PBEsol+D3 predicts that CaMgSb (I4/mmm) has a density of states within about 0.2 eV of the Fermi level of 0.255 states/eV per atom. r2SCAN predicts that orthorhombic GaAlO<sub>3</sub> (No. 62) (cell parameters taken from ScAlO<sub>3</sub>) has a median energy of the optical transitions of 10.56 eV. AM05 gives tetragonal Ta<sub>2</sub>MnPt<sub>9</sub> (No. 123) (remark: doubtful: it includes the strain energy of another functional's geometry) a formation energy of -0.58 eV per atom. SCAN predicts that trigonal CsHgInCl<sub>6</sub> (No. 149) has an electron effective mass of 0.78 electron masses. PBEsol predicts that rhombohedral Al<sub>4</sub>C<sub>3</sub> (No. 166) has a volume of 11.5 Å³ per atom. In the lab, it shows a volume of 11.42 Å³/atom (diffraction). PET-MAD-S 1.6 (machine-learned potential) gives orthorhombic Cs<sub>4</sub>AsI (No. 74) a bulk modulus of 8 GPa. r2SCAN gives tetragonal Ag<sub>4</sub>WO<sub>5</sub> (No. 87) (-1% equibiaxial strain in (001)) a volume of 13.6 Å³ per atom. PBEsol+DMFT predicts that tetragonal CrB (at a pressure of 15 GPa) has a largest lasting moment of a d shell in the paramagnet of 0.116 μB, a largest instantaneous moment of a d shell of 1.842 μB and a mass enhancement of the quasiparticles of 1.215. HSE06 gives cubic In<sub>3</sub>S<sub>4</sub> (No. 227) a density of states within about 0.4 eV of the Fermi level of 0.292 states/eV per atom. r²SCAN+rVV10 gives monoclinic Si<sub>4</sub>H<sub>8</sub>N<sub>2</sub>S<sub>2</sub> (No. 15) (-3% equibiaxial strain in (100)) a hole mass (harmonic mean over directions) of 3.905 m_e, an energy relative to the unstrained cell of 1.522 meV/atom and a mean in-plane stress, positive in tension of -0.627 GPa. PBEsol predicts that Y3CoAlS7 (P63) has a largest spin moment on one atom of 0.770 μB. r2SCAN predicts that Hf3Zr3PtSb2 (P-62m) (-1% biaxial strain in the (11-20) plane) has a lattice constant a of 7.744 Å, a lattice constant c of 3.656 Å, a density of 10.81 g/cm³, a mean distance to the nearest neighbour of 2.836 Å, a shortest distance from Hf to its first shell of neighbours of 2.663 Å and a longest distance from Hf to its first shell of neighbours of 2.671 Å.